tetragonal ZrO2 (100) [P42/nmc], thickness t = 9.0 Å by DFT (PBEsol) → ionization energy 5.15 eV
CdZnSe2 [P3m1] by PBE0@PBE → calculated minimum direct band gap 2.160 eV; vs experiment: CdZnSe2 (alloy, F-43m): band gap = 2.1 eV (experimental value quoted from Adachi's 2009 compilation)
B20 CoSi (001), thickness t = 6.6 Å by r2SCAN meta-GGA → workfunction 4.52 eV; vs experiment: CoSi (P213): work function = 4.87 eV (polycrystal)
B19 TiPt (001), thickness t = 4.8 Å by MACE-MPA-0 (machine-learned potential) → surface energy 1.55 J/m^2
tetragonal ordered In0.5Al0.5N [I-42d], Zr substituting for In (ZrIn), site fraction 1/8 by SevenNet-l3i5 (machine-learned potential) → substitutional energy -2.54 eV
triclinic ordered Ga1.5Al4.5O8N [P1], middle pair by DFT (PBEsol) → total magnetic moment per cell 2 Bohr magnetons, largest single-site spin moment (m_max) 0.570 Bohr magnetons, pair binding energy (negative = bound) 0.207 eV
orthorhombic CaF2 (010) [Pmc21], thickness t = 8.3 Å by r2SCAN meta-GGA → ionization energy 8.32 eV; vs experiment: CaF2 (Fm-3m): ionisation energy = 11.96 eV (printed as work function, counted from valence band top)
monoclinic AlB2N3 (010) [Cc], thickness t = 4.0 Å by r2SCAN meta-GGA → ionization energy 6.02 eV
monoclinic SiO2 (010) [Cc], thickness t = 13.2 Å by DFT-LDA → calculated band-gap energy 1.51 eV; vs experiment: bulk SiO2 (amorphous, fused silica): band gap = 8.9 eV
monoclinic ordered Ge0.5Si2.5N4 [Pm], neutral antisite Ge on the Si sublattice (GeSi) (site 2 of 5), simulation box of 28 atoms by HSE06@PBE → calculated largest energy gap near the Fermi level 5.667 eV, calculated electronic gap between occupied and empty levels 5.667 eV
TiTaSi4 [C2] by DFT (PBEsol) → average DOS within approximately ±0.4 eV of the Fermi level 0.411 states/eV per atom
trigonal Sc2InN3 [P-3m1], neutral antisite In on the Sc sublattice (InSc) (site 3 of 3), 48-atom supercell, elemental reference states by r²SCAN+rVV10 → formation energy E_f 4.57 eV